Calculated properties

CuInBr₄ (C2/m) (+1.2% biaxial strain in the (100) plane) was studied in DFT (LDA), where its mean in-plane normal stress in the tension-positive convention equals 0.875 GPa.
LuMoN3 (Ama2) was studied in WC, where its formation energy equals -1.21 eV atom⁻¹.
ordered Ba₀.₅Sr₁.₅LaO₃ (C2) was studied in DFT-r2SCAN (remark: doubtful: it includes the strain energy of another functional's geometry), where its formation energy equals -2.96 eV atom⁻¹.
WRu₆Ti₅ (Cmmm) was studied in DFT (LDA), where its mean density of states in a window of roughly ±0.4 eV centred on EF equals 0.835 states/eV per atom.
ordered Cs₀.₅Rb₀.₅LaO₂ (P-6m2) (-2% uniaxial strain along [1-100]) was studied in DFT-HSE06, where its calculated bandgap equals 4.37 eV.
Within DFT-HSE06, Y₃Sc₃Al₂N₈ (R3m) (+1.5% uniaxial strain along [1-100]) is found to have a calculated smallest valence-to-conduction band gap at the same k-point of 1.831 eV, an E_strain of 2.213 meV atom⁻¹ and a tension-positive uniaxial stress of 3.957 GPa.
Within DFT-PBEsol, Sr2NbN3 (C2/c) is found to have a volume of 17.3 Å³/atom.
Within DFT-PBEsol, ordered Zn₀.₅Cd₀.₅S₀.₅Se₀.₂₅Te₀.₂₅ (Amm2) is found to have a formation energy of -0.56 eV atom⁻¹.
Within DFT-HSE06, CsRbF4 (P4/mmm) (remark: doubtful: it includes the strain energy of another functional's geometry) is found to have a ΔE relative to the Cmmm configuration of -0.863 meV atom⁻¹.
Rb₂KAu₃Bi₂ (R-3m) was studied in SOGGA, where its effective mass of electrons equals 0.20 m_e.
Within vdW-DF-cx, BaCu2S2 (I4/mmm) (+1.5% uniaxial strain along [110]) is found to have an E_strain of 1.071 meV atom⁻¹ and a tension-positive uniaxial stress of 1.100 GPa.
ordered W₁.₅Mo₁.₅Pt (P-4m2) (-1.2% biaxial strain in the (001) plane) was studied in DFT-r2SCAN, where its volume equals 15.4 Å³/atom.
Within DFT-HSE06, BeCdHgS3 (Cm) is found to have a calculated bandgap of 2.14 eV.
MoCu5 (P-62m) (on the lattice of MoPd5) was studied in HISS, where its calculated bandgap equals 0.00 eV.
Within DFT (LDA), Pb₂MgSe₃ (Immm) (+3% biaxial strain in the (001) plane) is found to have an effective mass of electrons of 0.19 m_e.
CrRh₁₂Zn₃ (P4/mmm) was studied in PET-OMat-S (machine-learned potential), where its K0 equals 202 GPa.
Nb₈Re (I4/mmm) (at 4 GPa) was studied in DFT-r2SCAN, where its mean density of states in a window of roughly ±0.2 eV centred on EF equals 1.060 states/eV per atom.
Within DFT-HSE06, ZrNbGaC (P-6m2) (P-6m2 order with 0% unlike pairs) (remark: doubtful: it includes the strain energy of another functional's geometry) is found to have a total energy with respect to the P-6m2 configuration with 33% unlike-atom pairs of 23.13 meV atom⁻¹.
Within HSE06@PBE, a nanosheet of SnS₂ (+1.2% biaxial strain in its plane) is found to have an ionization energy of 7.45 eV.
Hf₄C₃O (R-3m) was studied in DFT-PBEsol, where its mean density of states in a window of roughly ±0.2 eV centred on EF equals 0.272 states/eV per atom.
HgTe (P63/mmc) (at 0.5 GPa) was studied in HISS (remark: doubtful: it relaxed to a cell whose proportions differ from the given one's by over 8%), where its volume equals 35.1 Å³/atom. Experiment gives HgTe (F-43m) at ambient pressure a volume of 33.50 Å³/atom (diffraction).
Nb₄W₃Mo₂ (P-3m1) was studied in DFT-r2SCAN, where its a-axis lattice constant equals 4.537 angstrom, its cell length c equals 8.413 angstrom, its calculated density equals 12.35 g/cm3 and its mean NN distance equals 2.743 angstrom.
ScTaMoIr (F-43m) was studied in DFT-HSE06, where its formation energy equals -0.53 eV atom⁻¹.
BaSrZr2O6 (Imm2) was studied in PBE0@PBE, where its calculated bandgap equals 6.07 eV.